[PBE] FePtSb (P6̄2m), at 6 GPa: density of states within about 0.2 eV of the Fermi level = 1.093 states/eV per atom, spin polarisation near the Fermi level = -53.26 %, largest spin moment on one atom = 2.431 μB
[PBE] Ta₂WMoSi₈ (Cmm2): longest distance from Si to its first shell of neighbours = 2.700 Å
[PBEsol] copper(I) gallium oxide (CuGaO₂) (P3m1): energy of formation = -1.10 eV per atom
[r2SCAN] Mn₆FeO₈ (C2/m): largest spin moment on one atom = 4.360 μB
[PBE0] W₃TeO₁₂ (Pmm2): calculated smallest direct gap = 3.435 eV
[PBEsol] CuZr (Cm), +2.4% biaxial strain in the (100) plane, other dimensions held: mean distance to the nearest neighbour = 2.666 Å, shortest distance from Cu to its first shell of neighbours = 2.571 Å, longest distance from Cu to its first shell of neighbours = 3.209 Å
[r2SCAN] TiTaNbN₃ (Imm2), -0.5% uniaxial strain along [010]: volume = 10.3 Å³ per atom
[PBEsol] H₂FeO₂, nanosheet (remark: without LO-TO splitting): top optical phonon = 3661 cm⁻¹
[PBEsol] SrFeSnBi (I4/mmm): energy of formation = -0.15 eV per atom
[MACE-MPA-0 (machine-learned potential)] Al₂Cu (P4/mmm): volume = 16.6 Å³ per atom [observed: Al2Cu (I4/mcm): volume = 14.96 Å³/atom (diffraction)]
[PBE] ScCu₂InO₄ (P3̄m1) (remark: without LO-TO splitting): top optical phonon = 699 cm⁻¹
[r2SCAN] MgNiO₂ (C2/m) (remark: not the ground state): mean electron mass = 1.44 electron masses
[PBEsol] Zr₄CN₃ (Pm3̄m), +2.4% biaxial strain in the (001) plane: volume = 12.5 Å³ per atom
[PBE+D3(BJ)] ZrPt2Se6 (P-3m1), -1% uniaxial strain along [1-100]: density of states within about 0.2 eV of the Fermi level = 0.147 states/eV per atom, energy relative to the unstrained cell = 0.802 meV/atom, uniaxial stress, positive in tension = -1.202 GPa
[PBEsol] AuLaH₄ (Cmmm), at 4.5 GPa: density of states within about 0.2 eV of the Fermi level = 0.096 states/eV per atom
[PBE] Ba₂ZrTiO₆ (Amm2), -1% uniaxial strain along [100]: lattice constant a = 8.086 Å, lattice constant b = 5.952 Å, lattice constant c = 6.000 Å, density = 5.862 g/cm³, mean distance to the nearest neighbour = 2.139 Å, shortest distance from Ti to its first shell of neighbours = 1.840 Å
[PBE+U] Eu₄CoIn (F4̄3m): volume = 32.2 Å³ per atom
[PBEsol] Ba2TiTaO6 (P4/mmm), +2.4% biaxial strain in the (100) plane: density of states within about 0.2 eV of the Fermi level = 0.236 states/eV per atom, energy relative to the unstrained cell = 15.97 meV/atom, mean in-plane stress, positive in tension = 7.872 GPa
[PBE] barium ferroniobate (Ba₂FeNbO₆) (Amm2): calculated band gap = 0.00 eV
[HSE06] Na2WSe4 (P-62m) (remark: doubtful: the step to a band edge, which was taken from another method's bands, may not hold here): calculated smallest direct gap = 0.627 eV
[PBEsol] Si7C (Cm): volume = 17.2 Å³ per atom
[PBE] CoNi₂Al₃ (P2₁/m): density of states within about 0.4 eV of the Fermi level = 0.564 states/eV per atom
[PBEsol] PbSi₅N₈ (R3̄m), +3% biaxial strain in the (0001) plane (remark: doubtful): mean electronic relative permittivity = 6.596
[PET-OMat-S (machine-learned potential)] Nb3WC2 (Cm): bulk modulus = 230 GPa